Simulation summary

Formula	Space group	Case	Theory	Remark	Result	expt.
ErISe	Pmmn, orthorhombic	(001) biaxial strain, ε = +1%	rVV10+SOC	not the ground state	density of states within about 0.2 eV of the Fermi energy 1.145 states/eV per atom; largest local magnetic moment (spin contribution) 2.537 μ_B; maximum absolute local orbital moment 1.852 μ_B	-
orthorhombic BW	-	-	r2SCAN	-	lattice constant a 3.161 Å; lattice constant b 8.450 Å; c-axis lattice parameter 3.098 Å; ρ_calc 15.62 g cm⁻³; ⟨dNN⟩ 2.094 Å; shortest W–X distance (X in the first shell) 2.322 Å	a = 3.135, b = 8.454, c = 3.066 Å (on the paper's own axes), density 16 g/cm³ (β)
Ca₂FeO₆Pb	I4/m, tetragonal	lattice fixed to that of Sr₂FePbO₆	PBEsol+DMFT	-	largest long-lived d-shell local moment in the paramagnetic state 3.486 μ_B; maximum equal-time d-shell moment 3.683 μ_B	-
TaRhAl5	P4/mmm	on the lattice of ZrRhAl5	PET-OMAD-S (machine-learned potential)	-	incompressibility 107 GPa	-
Bi₅Eu₂In	I4/mmm, tetragonal	-	PET-OMat-S (machine-learned potential)	not the ground state	incompressibility 44 GPa	-
Ba₃HfO₉Sc₂	P3̄m1, trigonal	-	LAK	-	density of states within about 0.4 eV of the Fermi energy 0.802 states/eV per atom	-
Hf2Si	I4/mcm	-	TPSS	-	density of states within about 0.2 eV of the Fermi energy 0.388 states/eV per atom	-
Co₄Cu₃	I4/mmm, tetragonal	-	LDA	doubtful: it includes the strain energy of another functional's geometry	ΔHf 0.14 eV per atom	-
Al₇Cu₆Pd	P2/m, monoclinic	-	BEEF-vdW	-	volume 13.7 Å^3/atom	-
C14H8Fe2N6O4S4	P-1	at 8 GPa	r2SCAN+D3(BJ)	-	volume 9.7 Å^3/atom	C14H8Fe2N6O4S4 (P-1) at ambient pressure: volume 12.81 Å³/atom (273 K, diffraction)
anatase (O₂Ti)	-	-1.5% uniaxial strain parallel to [100]	HSE06	-	optical absorption threshold at 10 per micron 4.263 eV; index of refraction at 589 nm 2.260; extinction coefficient κ (λ = 589 nm) 0.000; index of refraction at 193 nm 2.195	unstrained O2Ti (anatase, I41/amd): refractive index 2.54 (at 550 nm)
Mo₂S₆Ti	P3̄1m, trigonal	lattice fixed to that of Hf₂TiS₆	r2SCAN+rVV10	-	density of states within about 0.2 eV of the Fermi energy 0.481 states/eV per atom; spin polarization P close to the Fermi level 98.59 %; largest local magnetic moment (spin contribution) 1.682 μ_B	-
MgMn2Zn3S2Se4	Cm	-	PET-OMat-S+D3(BJ) (machine-learned potential)	-	ΔHf -0.75 eV per atom	-
Cu₂In₃O₆Ti	C2/m, monoclinic	-	r2SCAN	-	density of states within about 0.4 eV of the Fermi energy 0.184 states/eV per atom	-
AsBa₄O₈Y	Cmmm, orthorhombic	-	LDA	doubtful: it includes the strain energy of another functional's geometry	ΔHf -2.92 eV per atom	-
Ga₂Ge₃Lu₃Ni	P6̄2m, hexagonal	-	r2SCAN	-	ρ_calc 9.456 g cm⁻³; ⟨dNN⟩ 2.647 Å; lattice constant a 6.873 Å; c-axis lattice parameter 4.039 Å; ⟨d⟩ from the Ge site to its 6 NNs 2.734 Å	-
Al₂B₂GaSb₅	R3m, rhombohedral	-	HSE06	-	computed band-gap energy 0.16 eV	-
BrCl₂Cu₃Te₆	P1, triclinic	lattice fixed to that of Au₃Te₆BrCl₂	PBEsol	-	⟨dNN⟩ 2.525 Å; ⟨d⟩ from the Cu site to its 4 NNs 2.557 Å	-
S₂V	P6₃/mmc, hexagonal	lattice fixed to that of NbS₂	mBEEF	-	net magnetization 0.33 μ_B/atom	-
Al₆LaY₂Zn₆	Fmmm, orthorhombic	-	PET-OMat-S (machine-learned potential)	-	Voigt–Reuss–Hill shear modulus 44.17 GPa; modulus of elasticity (Hill average) 111.2 GPa; Poisson's ratio νH in the Hill approximation 0.259; longitudinal sound velocity vl (polycrystalline) 5.182 km/s; polycrystalline transverse sound velocity 2.956 km/s; Debye temperature from elastic constants 366.1 K	-
CoInTaTi	P4mm, tetragonal	-	PBEsol+SOC	-	net magnetization 0.18 μ_B/atom	-
BCuTi	P3̄m1, trigonal	(0001) biaxial strain, ε = -3%	r2SCAN	-	out-of-plane strain normal to (0001) 2.797 %	-
CuSr	Pm3̄m, cubic	-	vdW-DF-cx	-	longitudinal sound velocity vl (polycrystalline) 3.530 km/s; polycrystalline transverse sound velocity 1.874 km/s; Debye temperature from elastic constants 213.7 K	-
A15 SnV₃	-	-2.4% uniaxial strain parallel to [111]	BEEF-vdW	-	density of states within about 0.2 eV of the Fermi energy 1.548 states/eV per atom; ΔE vs. the undeformed cell -0.130 meV per atom; stress along the uniaxial loading direction (positive for tension) -0.658 GPa	-